- HgSiO3 (C2/m): PBEsol electron band mass 0.19 m0
- SnSi5C6 (P3m1), at 10 GPa: GFN1-xTB (tight binding) computed lowest direct bandgap 2.526 eV
- NbSiCSn (P3m1): MACE-MPA-0 (machine-learned potential) (remark: without LO-TO splitting) highest phonon wavenumber at q = 0 (without LO–TO splitting) 738 cm⁻¹
- zinc-blende hafnium carbide (F-43m): PET-OMat-S (machine-learned potential) Voigt–Reuss–Hill shear modulus 47.72 GPa, Young's modulus (Voigt–Reuss–Hill average) 129.7 GPa, elastic modulus C11 193.8 GPa, elastic modulus C12 133.2 GPa, elastic modulus C44 64.72 GPa, Poisson's ratio (Hill) 0.359 [experiment: HfC (Fm-3m): shear modulus 179 GPa (ceramic, 298 K, self-bonded sintered compact); HfC (cubic, Fm-3m): Poisson's ratio 0.18; HfC (rock salt, Fm-3m): Young's modulus 424 GPa]
- zirconium disulfide (Pca21), +0.75% uniaxial strain along [100]: r2SCAN cell volume per atom 20 Å³/atom
- Pb4MgSe3Te2 (R3m): PBE electron band mass 0.21 m0
- intermetallic CaPb2 (P63/mmc), -1% biaxial strain in the (0001) plane: revPBE density of states N(E) averaged over approximately EF ± 0.2 eV 0.432 states/eV per atom, strain energy 2.042 meV atom⁻¹, average in-plane stress (tensile positive) -0.903 GPa
- magnesium zinc oxide MgZnO2 (Pmn21), -2.4% uniaxial strain along [001]: PBE strain energy 2.440 meV atom⁻¹, σ (uniaxial, tension positive) -2.579 GPa
- yttrium aluminum arsenide YAlAs2 (P4/mmm), on the lattice of ScAlAs2: LDA (remark: doubtful) density of states N(E) averaged over approximately EF ± 0.2 eV 0.196 states/eV per atom
- PbAl2TiO6 (I-42m): PBE0 computed band gap Eg 2.5 eV
- zinc-blende GaN (F-43m): PBE+D3 one-third of the trace of the high-frequency dielectric tensor 5.981, isotropically averaged refractive index n(λ → ∞) 2.446, ne − no 0.000 [experiment: electronic permittivity 5.35 (zinc blende, single crystal, 300 K), refractive index 2.3 (zinc blende, infrared)]
- matlockite (PbFCl) (P4/nmm): PBE cell volume per atom 21 Å³/atom [experiment: volume 20.31 Å³/atom (diffraction)]
- magnesium cadmium zinc oxide Mg2CdZnO4 (P4/mmm), +3% biaxial strain in the (001) plane, other dimensions held: PBEsol strain energy 18.27 meV atom⁻¹, average in-plane stress (tensile positive) 8.910 GPa
- lanthanum scandate (R-3c), at 4 GPa: GW (G0W0@PBE) computed band gap Eg 6.1 eV [experiment: LaScO3 (Pnma) at ambient pressure: band gap 6.0 eV (onset of optical conductivity)]
- Al3InP4 (Amm2): PBE static dielectric constant ε0 11
- KCaCO3F (P-6m2), +2% biaxial strain in the (0001) plane: PBE electron band mass 0.61 m0
- zinc germanium nitride (R3m): PBE+D3(BJ) density 5.896 g cm⁻³, mean nearest-neighbor separation 1.880 Å, lattice constant a 3.198 Å, lattice parameter c 15.84 Å, average Ge-site bond length (first coordination sphere) 1.785 Å
- Mg5In (P-62m), +1.5% uniaxial strain along [0001]: PBE mean ε_trans -0.473 %
- MnSbS3 (R-3), -2.4% biaxial strain in the (0001) plane, other dimensions held: HSE06 net spin moment 0.0 μB per atom
- Hf3S4Se2 (Cm), +0.5% biaxial strain in the (010) plane: SevenNet-0+D3(BJ) (machine-learned potential) strain energy 0.315 meV atom⁻¹, average in-plane stress (tensile positive) 0.443 GPa
- titanium hafnium niobium oxide TiHf2NbO8 (Cmmm): PBEsol largest Hf–ligand distance in the first coordination shell 2.081 Å
- intermetallic CoRhIr2Cu2 (Pmm2): PBEsol density 14.78 g cm⁻³, mean nearest-neighbor separation 2.549 Å, lattice constant a 2.663 Å, unit-cell edge length b 3.649 Å, lattice parameter c 7.785 Å, average Ir-site bond length (12 nearest neighbors) 2.612 Å
- TaNb2N3 (Amm2): r2SCAN+rVV10 density of states N(E) averaged over approximately EF ± 0.2 eV 0.057 states/eV per atom
- scandium gallium aluminum nitride ScGaAl2N4 (P3m1): PBE bulk modulus 169 GPa
- AgAlSeS (I212121), -3% biaxial strain in the (001) plane: PBEsol+D3 strain energy 6.500 meV atom⁻¹, average in-plane stress (tensile positive) -1.653 GPa
- hafnium titanium oxide Hf2TiO6 (P-3m1), at 5 GPa: PBEsol cell volume per atom 10 Å³/atom
- Cd2ZnSeTe2 (P3m1), -0.75% biaxial strain in the (0001) plane: PET-OMAD-S (machine-learned potential) lowest zone-center optical phonon frequency (negative if imaginary) 29.45 cm⁻¹
- TiTaMo6 (P4/mmm), at 6 GPa: rSCAN cell volume per atom 15 Å³/atom
- Sb8Se3Te (P3m1), -3.6% biaxial strain in the (0001) plane: PBEsol cell volume per atom 27 Å³/atom
- intermetallic TaNb2Ru9 (P-3m1): LDA density of states N(E) averaged over approximately EF ± 0.4 eV 1.095 states/eV per atom
- copper zinc sulfide Cu3Zn2S5 (I4/mmm): SevenNet-l3i5 (machine-learned potential) elastic modulus C44 29.08 GPa, Poisson's ratio (Hill) 0.359, polycrystalline longitudinal sound velocity 5.034 km s⁻¹, polycrystalline transverse sound velocity 2.361 km s⁻¹, elastic Debye temperature θD 317.0 K
- nickel niobium sulfide NiNbS4 (P-6m2), -1.2% biaxial strain in the (0001) plane: r2SCAN+rVV10 cell volume per atom 18 Å³/atom